Simulation summary

[PET-OMat-S (machine-learned potential)] orthorhombic calcium copper oxide (Ca2CuO3) (space group #71) (remark: without LO-TO splitting): top optical phonon = 627 cm-1; vs expt.: highest zone-centre phonon = 670 cm⁻¹ (powder, FTIR transmission)
[r2SCAN] Ta2V5 (space group I4/mmm), on the lattice of Ta2Nb5 (remark: without LO-TO splitting): top optical phonon = 177 cm-1
[PBEsol] cubic Cd3GeN (space group #221) (remark: without LO-TO splitting): top optical phonon = 387 cm-1
[PBEsol] tetragonal Nb-Au compound NbAu2 (space group #139) (remark: without LO-TO splitting): top optical phonon = 196 cm-1
[PBEsol] SnGe5 (space group P3m1), at 6 GPa (remark: without LO-TO splitting): top optical phonon = 299 cm-1
[PBEsol] orthorhombic SeO2 (space group #40) (remark: without LO-TO splitting): top optical phonon = 897 cm-1
[r2SCAN] trigonal BaOsAsO6 (space group #149) (remark: not the ground state; without LO-TO splitting): top optical phonon = 731 cm-1
[PBEsol] spinel Ge3N4, +2% axial strain in the [001] direction (remark: without LO-TO splitting): top optical phonon = 815 cm-1; vs expt.: unstrained Ge3N4 (Fd-3m): highest zone-centre phonon = 856 cm⁻¹ (powder, Raman spectroscopy)
[B1WC] chalcopyrite AgAlSe2 (space group I-42d) (remark: without LO-TO splitting): top optical phonon = 365 cm-1
[PBEsol] alpha-hexacelsian (BaAl2Si2O8) (remark: without LO-TO splitting): top optical phonon = 1153 cm-1
[PBEsol] rhombohedral indium gallium aluminum nitride (InGaAl3N5) (space group #160) (remark: without LO-TO splitting): top optical phonon = 826 cm-1
[rVV10] trigonal hafnium tin platinum selenide (HfSnPt3Se10) (space group #156), at a pressure of 1.5 GPa (remark: without LO-TO splitting): top optical phonon = 239 cm-1
[PBEsol] tetragonal Cd2HgS2Te (space group #119) (remark: without LO-TO splitting): top optical phonon = 260 cm-1
[PBEsol] monoclinic InGaAl4P2As4 (space group #8), ε_biax = +3% in the (100) plane (remark: without LO-TO splitting): top optical phonon = 397 cm-1
[PET-OMat-S (machine-learned potential)] Ge4C (space group R3m), +3% biaxial strain in the (0001) plane (remark: without LO-TO splitting): top optical phonon = 598 cm-1
[PBEsol] orthorhombic Li3Lu2ScPt3Pb3 (space group #44) (remark: without LO-TO splitting): top optical phonon = 346 cm-1
[PBEsol] rhombohedral Ga2Al2BAs5 (space group #160), +1.5% equibiaxial strain in (10-10), other strain components zero (remark: without LO-TO splitting): top optical phonon = 605 cm-1
[HSE06] orthorhombic Cd3SnS2Se2 (space group #65) (remark: without LO-TO splitting): top optical phonon = 218 cm-1
[HSE06] rhombohedral Cd2Zn3SSe4 (space group #160), ε_biax = -4.5% in the (11-20) plane (remark: without LO-TO splitting): top optical phonon = 337 cm-1
[PET-MAD-S 1.6 (machine-learned potential)] hexagonal lithium cadmium arsenide (LiCdAs) (space group #186) (remark: without LO-TO splitting): top optical phonon = 292 cm-1
[r2SCAN] monoclinic Cu-Zn-Al compound Cu4ZnAl (space group #12) (remark: doubtful: it relaxed to a cell whose proportions differ from the given one's by over 8%; without LO-TO splitting): top optical phonon = 310 cm-1
[HISS] TaNi6Sn (space group P4/mmm) (remark: without LO-TO splitting): top optical phonon = 270 cm-1
[r2SCAN+D3(BJ)] TiNBr (space group R-3m) (remark: without LO-TO splitting): top optical phonon = 649 cm-1
[PBEsol] hexagonal cesium magnesium iodide (CsMgI3) (space group #194) (remark: without LO-TO splitting): top optical phonon = 273 cm-1
[HSE06] rhombohedral niobium tungsten carbide (NbW2C2) (space group #166) (remark: without LO-TO splitting): top optical phonon = 699 cm-1
[MACE-MPA-0+D3(BJ) (machine-learned potential)] orthorhombic Ca2CdZnTe2Se2 (space group #25) (remark: without LO-TO splitting): top optical phonon = 235 cm-1
[rVV10] InSiS3 (space group P-31m), +1% biaxial strain in the (0001) plane (remark: without LO-TO splitting): top optical phonon = 550 cm-1
[PET-OMat-S (machine-learned potential)] Cu3Au-type PtNi3, ε_biax = +1% in the (110) plane (remark: without LO-TO splitting): top optical phonon = 251 cm-1
[HSE06] trigonal Mg-Y-Au-Cd compound MgYAu2Cd2 (space group #164) (remark: without LO-TO splitting): top optical phonon = 227 cm-1
[PET-OMat-S (machine-learned potential)] orthorhombic Sr2Mg2PdPtSi4 (space group #21) (remark: without LO-TO splitting): top optical phonon = 378 cm-1
[PBEsol] tetragonal barium oxide (BaO) (space group #136) (remark: without LO-TO splitting): top optical phonon = 386 cm-1; vs expt.: BaO (Fm-3m): highest zone-centre phonon = 146 cm⁻¹ (infrared TO mode)
[MACE-MPA-0 (machine-learned potential)] cubic Mn-Co-Al compound Mn2CoAl (space group #216), +1% axial strain in the [001] direction (remark: without LO-TO splitting): top optical phonon = 276 cm-1